Computed values

When CsSCN (Pnma) is measured, the Debye temperature is 132 K (from elastic constants, from room-temperature ultrasonic elastic constants). Within HSEsol, CsSCN (cesium thiocyanate) (Pnma) is found to have a ΘD of 131 K.

NdAlGe (I41md) was studied in B3LYP, where its ΘD equals 336 K.

When EuO (Fm-3m) is measured, the Debye temperature is 353 K. Within PBE0, EuO (Fm-3m) is found to have a ΘD of 352 K.

Measurements on Y3Ga5O12 (Ia-3d) find a Debye temperature of 585 K (garnet, from elastic constants). Within r2SCANh, yttrium gallium garnet (Y3Ga5O12) is found to have a ΘD of 587 K.

Within HSEsol, EuAuSb (P63/mmc) is found to have a ΘD of 207 K.

As measured, SrF2 (Fm-3m) has a Debye temperature of 378 K (cubic, single crystal). cubic SrF2 (Fm-3m) was studied in HSEsol, where its ΘD equals 383 K.

In experiments on BaMn2Sb2 (I4/mmm), the Debye temperature is 202 K (tetragonal ThCr2Si2-type, calorimetric, heat capacity). Within HSEsol, BaMn2Sb2 (I4/mmm) is found to have a ΘD of 213 K.

When CoSi2 (Fm-3m) is measured, the Debye temperature is 510 K. CaF2-type cobalt disilicide was studied in PBE0, where its ΘD equals 530 K.

Measurements on TlInTe2 (I4/mcm) find a Debye temperature of 148 K (TlSe type). tetragonal TlInTe2 (I4/mcm) was studied in HSE06 hybrid DFT, where its ΘD equals 135 K.

rutile chromium dioxide was studied in HSEsol, where its ΘD equals 841 K.

As measured, GaP (F-43m) has a Debye temperature of 445 K (cubic, 300 K). GaP (gallium phosphide) was studied in HSE06 hybrid DFT, where its ΘD equals 452 K.

In experiments on AgBr (Fm-3m), the Debye temperature is 140 K (calorimetric, fit at T near theta/2). rock-salt silver bromide (Fm-3m) was studied in PBE0, where its ΘD equals 142 K.

As measured, Mg2Ge (Fm-3m) has a Debye temperature of 492 K (single crystal, from elastic constants). cubic magnesium germanide was studied in HSE06+D3, where its ΘD equals 483 K.

Within B3LYP, Ni3S2 (R32) is found to have a ΘD of 422 K.

Measurements on Sb2Se3 (Pnma) find a Debye temperature of 240 K (80 K). Within r2SCANh, orthorhombic antimony selenide (Pnma) is found to have a ΘD of 149 K.

As measured, CdSiP2 (I-42d) has a Debye temperature of 282 K (chalcopyrite). Within HSE06+D3, cadmium silicon phosphide chalcopyrite is found to have a ΘD of 396 K.

Measurements on YB6 (Pm-3m) find a Debye temperature of 570 K (diffraction, x-ray). Within HSE06 hybrid DFT, YB6 (yttrium hexaboride) (Pm-3m) is found to have a ΘD of 731 K.

Within r2SCAN0, Cs2CuCl4 (Pnma) is found to have a ΘD of 121 K.

In the lab, Lu (P63/mmc) shows a Debye temperature of 166 K (approximate value). hexagonal close-packed lutetium was studied in r2SCAN0, where its ΘD equals 222 K.

Na2Ti2As2O (I4/mmm) was studied in r2SCAN0, where its ΘD equals 425 K.

In experiments on Nb2AlC (P63/mmc), the Debye temperature is 577 K (211 MAX phase, from elastic constants). Nb2AlC MAX phase (P63/mmc) was studied in PBE0, where its ΘD equals 608 K.

Experimentally, Y (P63/mmc) has a Debye temperature of 256 K (hexagonal, low-temperature value). hcp yttrium (P63/mmc) was studied in HSEsol, where its ΘD equals 269 K.

Within r2SCAN0, Ni3TeO6 (nickel orthotellurate) (R3) is found to have a ΘD of 583 K.

As measured, SnS (Pnma) has a Debye temperature of 270 K (orthorhombic, 80 K). α-SnS (Pnma) was studied in r2SCANh, where its ΘD equals 216 K.

Measurements on CsBr (Pm-3m) find a Debye temperature of 149.5 K (CsCl structure, from elastic constants, near 0 K). Within B3LYP, B2 cesium bromide is found to have a ΘD of 112 K.

Measurements on V3Ir (Pm-3n) find a Debye temperature of 460 K (calorimetric, specific heat). Within HSEsol, A15 V3Ir (Pm-3n) is found to have a ΘD of 537 K.

CsCl-type TmCd was studied in B3LYP, where its ΘD equals 205 K.

As measured, Ba4Au3Ge20 (Pm-3n) has a Debye temperature of 235 K (type-I clathrate, diffraction, single-crystal XRD ADPs). Within B3LYP, Ba4Au3Ge20 (Pm-3n) (remark: perhaps far from converged in the k-mesh) is found to have a ΘD of 199 K.

Experiment gives HfV2 (Fd-3m) a Debye temperature of 187 K (Laves phase, calorimetric). Within r2SCAN0, C15 HfV2 is found to have a ΘD of 372 K.

In experiments on SrAuSi3 (I4mm), the Debye temperature is 410 K (polycrystal, calorimetric, low-temperature specific heat). SrAuSi3 (I4mm) was studied in B3LYP, where its ΘD equals 304 K.

Within r2SCANh, DyCuGe (P63mc) is found to have a ΘD of 323 K.

When CaO (Fm-3m) is measured, the Debye temperature is 673 K (rock salt, 298 K, from elastic constants, Hill average, pulse ultrasonics). Within HSE06 hybrid DFT, CaO (calcium oxide) is found to have a ΘD of 670 K.